Sm2Cu(SO4)2(TeO3)2 (P-1); r2SCAN; shear modulus G: 32.8 GPa; elastic modulus (E): 82.3 GPa; Poisson's ratio (μ): 0.25; mass per unit volume: 5.20 g/cm^3; K: 53.6 GPa; A_U: 0.86
Ta5Nb4Rh (P4/mmm); r2SCAN; shear modulus G: 51.3 GPa; elastic modulus (E): 142 GPa; Poisson's ratio (μ): 0.38; mass per unit volume: 13 g/cm^3; K: 201 GPa; A_U: 0.12
PdSn4 (Ccce); r2SCAN; shear modulus G: 26.2 GPa; elastic modulus (E): 69.1 GPa; Poisson's ratio (μ): 0.32; mass per unit volume: 8.00 g/cm^3; K: 64.2 GPa; A_U: 0.24 [experiment: bulk modulus 89 GPa (powder)]
Ca6AgGa (I4/mmm); r2SCAN; shear modulus G: 15.7 GPa; elastic modulus (E): 38.9 GPa; Poisson's ratio (μ): 0.24; mass per unit volume: 2.59 g/cm^3; K: 24.9 GPa; A_U: 0.31
Ca3PdSn5 (P-62m); r2SCAN; shear modulus G: 16.6 GPa; elastic modulus (E): 45.1 GPa; Poisson's ratio (μ): 0.36; mass per unit volume: 5.80 g/cm^3; K: 52.9 GPa; A_U: 3.3
Mg4MnTe4S (I-4); r2SCAN+rVV10; shear modulus G: 14.1 GPa; elastic modulus (E): 38.1 GPa; Poisson's ratio (μ): 0.35; mass per unit volume: 3.79 g/cm^3; K: 43.2 GPa; A_U: 1.0
TbCuS2 (P2_1/c); r2SCAN; shear modulus G: 45.9 GPa; elastic modulus (E): 117 GPa; Poisson's ratio (μ): 0.28; mass per unit volume: 6.38 g/cm^3; K: 87.3 GPa; A_U: 0.29
nickel stannate (R-3); r2SCAN+U; shear modulus G: 82.9 GPa; elastic modulus (E): 216 GPa; Poisson's ratio (μ): 0.30; mass per unit volume: 6.71 g/cm^3; K: 181 GPa; A_U: 0.07
ordered CdGeAs1.5P0.5 (C2); r2SCAN+rVV10; shear modulus G: 32.6 GPa; elastic modulus (E): 84.2 GPa; Poisson's ratio (μ): 0.29; mass per unit volume: 5.37 g/cm^3; K: 66.9 GPa; A_U: 0.72
Ba2InTiSe5 (Cmc2_1); r2SCAN+rVV10; shear modulus G: 24.5 GPa; elastic modulus (E): 61.8 GPa; Poisson's ratio (μ): 0.26; mass per unit volume: 5.45 g/cm^3; K: 42.2 GPa; A_U: 0.27
B2AsP (I-42d); r2SCAN; shear modulus G: 155 GPa; elastic modulus (E): 349 GPa; Poisson's ratio (μ): 0.13; mass per unit volume: 4.19 g/cm^3; K: 155 GPa; A_U: 0.13
LaCuTeS (P21/c); r2SCAN; shear modulus G: 34.4 GPa; elastic modulus (E): 87.8 GPa; Poisson's ratio (μ): 0.27; mass per unit volume: 6.33 g/cm^3; K: 64.1 GPa; A_U: 0.26
arsenopyrite-type cobalt diantimonide; r2SCAN; shear modulus G: 72.4 GPa; elastic modulus (E): 177 GPa; Poisson's ratio (μ): 0.22; mass per unit volume: 8.34 g/cm^3; K: 106 GPa; A_U: 0.85 [experiment: density 8.34 g/cm³ (300 K)]
Zr4ZnP (P4/mcc); r2SCAN; shear modulus G: 64.7 GPa; elastic modulus (E): 165 GPa; Poisson's ratio (μ): 0.27; mass per unit volume: 6.63 g/cm^3; K: 121 GPa; A_U: 0.47
ZrTi2Ga4 (I4/mmm); r2SCAN; shear modulus G: 76.0 GPa; elastic modulus (E): 189 GPa; Poisson's ratio (μ): 0.25; mass per unit volume: 6.68 g/cm^3; K: 123 GPa; A_U: 0.41
Bi3FeO7 (P21); r2SCAN+U; shear modulus G: 50.7 GPa; elastic modulus (E): 130 GPa; Poisson's ratio (μ): 0.29; mass per unit volume: 8.61 g/cm^3; K: 101 GPa; A_U: 0.26
Y5ScIn3 (P-62m); r2SCAN; shear modulus G: 31.9 GPa; elastic modulus (E): 80.9 GPa; Poisson's ratio (μ): 0.27; mass per unit volume: 5.57 g/cm^3; K: 57.6 GPa; A_U: 0.36
Ni2SnTe (P-6m2); r2SCAN; shear modulus G: 52.7 GPa; elastic modulus (E): 137 GPa; Poisson's ratio (μ): 0.30; mass per unit volume: 8.68 g/cm^3; K: 115 GPa; A_U: 0.13
Nb2CP MAX phase; r2SCAN; shear modulus G: 147 GPa; elastic modulus (E): 365 GPa; Poisson's ratio (μ): 0.24; mass per unit volume: 6.96 g/cm^3; K: 232 GPa; A_U: 0.30 [experiment: density 7.09 g/cm³ (theoretical density from lattice parameters)]
La5InS8 (I-4); r2SCAN; shear modulus G: 29.3 GPa; elastic modulus (E): 76.6 GPa; Poisson's ratio (μ): 0.31; mass per unit volume: 5.16 g/cm^3; K: 66.1 GPa; A_U: 0.82
Sc3ZrGa12 (P4/mmm); r2SCAN; shear modulus G: 36.7 GPa; elastic modulus (E): 96.7 GPa; Poisson's ratio (μ): 0.32; mass per unit volume: 6.51 g/cm^3; K: 87.6 GPa; A_U: 0.29
C8H12MgN2O8 (P21/c); r2SCAN+rVV10; shear modulus G: 18.8 GPa; elastic modulus (E): 47.8 GPa; Poisson's ratio (μ): 0.27; mass per unit volume: 1.92 g/cm^3; K: 29.4 GPa; A_U: 3.2
Zr3Zn4In2 (C2/m); r2SCAN; shear modulus G: 71.7 GPa; elastic modulus (E): 176 GPa; Poisson's ratio (μ): 0.23; mass per unit volume: 7.56 g/cm^3; K: 107 GPa; A_U: 0.16
HfTi2Al (P4/mmm); r2SCAN; shear modulus G: 64.2 GPa; elastic modulus (E): 160 GPa; Poisson's ratio (μ): 0.25; mass per unit volume: 6.98 g/cm^3; K: 104 GPa; A_U: 1.0